Computed values

Within PBEsol, silver pyrosilicate in P2/c, no. 13 is found to have a calculated E<sub>g</sub>^dir of 0.486 eV.
Within rev-vdW-DF2, TiOCl in Pmmn (-2.25% uniaxial strain along [010]) (remark: doubtful: the average over energy may be far from the value at the Fermi level itself, and can even change the other way) is found to have a density of states within about 0.2 eV of the Fermi energy of 0.507 states/eV per atom.
Co<sub>5</sub>Nb in Cmmm, no. 65 (no spin) was studied in PBEsol+SOC, where its density of states within about 0.4 eV of the Fermi energy equals 1.610 states/eV per atom and its ΔE vs. the FM-initialized calculation equals 38.90 meV per Co atom.
Within MACE-MPA-0 (machine-learned potential), PdY in Cmcm, no. 63 is found to have a G<sub>Hill</sub> of 26.67 GPa, a Young's modulus (Voigt–Reuss–Hill average) of 72.01 GPa, a Poisson's ratio (Voigt–Reuss–Hill average) of 0.350, a polycrystalline longitudinal sound velocity of 4.040 km/s, a transverse acoustic velocity v<sub>T</sub> in polycrystalline form of 1.940 km/s and a Debye temperature (elastic) of 228.7 K.
YbTlO<sub>2</sub> in R-3m, no. 166 was studied in HSE06, where its crystal density equals 10.56 g/cm³, its mean NN distance equals 2.406 Å, its a-axis length equals 3.391 Å, its c equals 19.40 Å and its mean distance between the thallium site and the 6 closest atoms equals 2.902 Å.
Within r2SCAN, Cd4Ag4Bi3Sb in I4mm is found to have a volume per atom of 24 Å3/atom.
Within LDA, TlAlPo2 in I4/mcm (+4.5% biaxial strain in the (001) plane) is found to have a strain energy E<sub>s</sub> of 19.32 meV per atom and an avg. in-plane stress (+ = tension) of 2.057 GPa.
Within mTASK, GdAG in Ia-3d, no. 230 is found to have a total magnetic moment per atom of 1.1 μB/atom.
orthorhombic potassium niobate was studied in CHGNet 0.3.0 (machine-learned potential), where its volume per atom equals 14 Å3/atom. Experimentally, KNbO3 (Amm2) has a volume of 12.94 Å³/atom (diffraction).
Within PBEsol, CuPbSrO<sub>2</sub>F<sub>2</sub> in Cmcm, no. 63 is found to have a Debye temperature (elastic) of 329.7 K.
Al2AgCuTe4 in P1, triclinic was studied in PET-MAD-S 1.6 (machine-learned potential), where its G<sub>Hill</sub> equals 17.19 GPa, its Young's modulus (Voigt–Reuss–Hill average) equals 45.99 GPa, its largest normal-mode wavenumber at the simulation cell's Brillouin-zone center equals 353.8 cm⁻¹, its E − E(I-4 ordering) equals 49.76 meV per atom, its Poisson's ratio (Voigt–Reuss–Hill average) equals 0.338 and its polycrystalline longitudinal sound velocity equals 3.667 km/s.
Within SevenNet-0 (machine-learned potential), Ti5PbSi2 in I4/mcm is found to have a lowest optical phonon frequency at Γ (imaginary shown as negative) of 66.57 cm⁻¹.